DFT results

compound & symmetry & theory & result & measured \\
\hline
Re4Si7 & No. 8 & r2SCAN0 & a-axis lattice constant 23.020 Å; lattice parameter b 3.116 Å; c 8.241 Å; β 92.85 degrees & - \\
calcite calcium carbonate & - & BEEF-vdW & a-axis lattice constant 5.062 Å; c 17.405 Å & a = 4.989, c = 17.044 Å (calcite, powder, 300 K, energy-dispersive XRD) \\
senarmontite (diantimony trioxide) & - & HSE06 hybrid DFT & a-axis lattice constant 11.503 Å & a = 11.15 Å (alpha, cubic senarmontite, 300 K, powder neutron diffraction) \\
caesium metavanadate (CsVO3) & No. 57 & r2SCAN+D4 & a-axis lattice constant 5.418 Å; lattice parameter b 12.214 Å; c 5.772 Å & a = 5.393, b = 12.249, c = 5.786 Å (diffraction, on the paper's own axes) \\
cubic titanium dihydride & - & r2SCAN+D4 & a-axis lattice constant 4.390 Å & a = 4.453 Å (powder, 295 K, X-ray diffraction) \\
K2Ce(PO4)2 & No. 141 & optB88-vdW & a-axis lattice constant 6.891 Å; c 17.756 Å & a = 7.032, c = 16.68 Å (diffraction) \\
Rb(H2SeO3)(HSeO3) & No. 19 & rev-vdW-DF2 & a-axis lattice constant 5.918 Å; lattice parameter b 6.229 Å; c 17.784 Å & a = 5.919, b = 6.252, c = 17.951 Å (diffraction, on the paper's own axes) \\
C40 niobium disilicide & No. 180 & OFR2 & a-axis lattice constant 4.787 Å; c 6.578 Å & a = 4.785, c = 6.576 Å (CrSi2 type (C40), X-ray diffraction) \\
cobalt thiophosphate (CoPS3) & No. 12 & MS2 & a-axis lattice constant 5.693 Å; lattice parameter b 10.121 Å; c 6.863 Å; β 104.99 degrees & a = 5.897, b = 10.216, c = 6.664 Å (monoclinic layered, single crystal, 250 K, single-crystal neutron diffraction, on the paper's own axes) \\
BaEr2ZnO5 & Pnma & r2SCAN meta-GGA & a-axis lattice constant 12.220 Å; lattice parameter b 5.662 Å; c 7.000 Å & a = 7.045, b = 12.298, c = 5.694 Å (orthorhombic green phase (BaY2CuO5 type), (Pbnm setting, x-ray powder Rietveld refinement, on the paper's own axes) \\
indium(III) fluoride (InF3) & No. 167 & r2SCANh & a-axis lattice constant 5.331 Å; c 14.530 Å & a = 5.419, c = 14.43 Å (VF3 type) \\
delta-Er2S3 & P21/m & BEEF-vdW & a-axis lattice constant 10.136 Å; lattice parameter b 3.998 Å; c 17.634 Å; β 98.62 degrees & - \\
cotunnite-type lead dibromide & No. 62 & r2SCAN+D3 & a-axis lattice constant 8.043 Å; lattice parameter b 4.728 Å; c 9.631 Å & a = 8.059, b = 4.732, c = 9.54 Å (diffraction, on the paper's own axes) \\
cubic BaTiO3 & Pm-3m & r2SCAN+D4 & a-axis lattice constant 3.986 Å & a = 4.082 Å (diffraction) \\
diamond cubic elemental silicon & No. 227 & vdW-DF-cx & a-axis lattice constant 5.448 Å & a = 5.42 Å (298 K) \\
Heusler LiPd2Ge & - & optB88-vdW & a-axis lattice constant 6.079 Å & a = 6.008 Å (Heusler L21, 300 K, powder XRD) \\
LiNiPO4 & Pnma & optB86b-vdW & a-axis lattice constant 10.002 Å; lattice parameter b 5.852 Å; c 4.685 Å & a = 10.032, b = 5.852, c = 4.678 Å (olivine, powder XRD, on the paper's own axes) \\
CeSn3 & No. 221 & revPBE & a-axis lattice constant 4.756 Å & a = 4.721 Å (powder, 293 K, X-ray diffraction) \\
lanthanum tritelluride (LaTe3) & No. 63 & DFT (PBEsol) & a-axis lattice constant 4.398 Å; lattice parameter b 26.286 Å; c 4.340 Å & a = 4.392, b = 26.245, c = 4.417 Å (powder XRD, on the paper's own axes) \\
alpha-trimagnesium dibismuthide & - & AM05 & a-axis lattice constant 4.666 Å; c 7.351 Å & a = 4.675, c = 7.416 Å (α (low-temperature), La2O3 type) \\
Li2WO3(TeO3) & No. 14 & HSE06+D3 & a-axis lattice constant 5.320 Å; lattice parameter b 12.744 Å; c 8.388 Å; β 125.13 degrees & - \\
half-Heusler TiPtSn & F-43m & AM05 & a-axis lattice constant 6.149 Å & a = 6.16 Å (diffraction) \\
theta-copper dialuminide & - & MS2 & a-axis lattice constant 6.019 Å; c 4.788 Å & a = 6.066, c = 4.874 Å (θ (tetragonal)) \\
neodymium hexaboride (NdB6) & No. 221 & r2SCAN+D4 & a-axis lattice constant 4.117 Å & a = 4.126 Å (CaB6 type, single crystal, X-ray diffraction) \\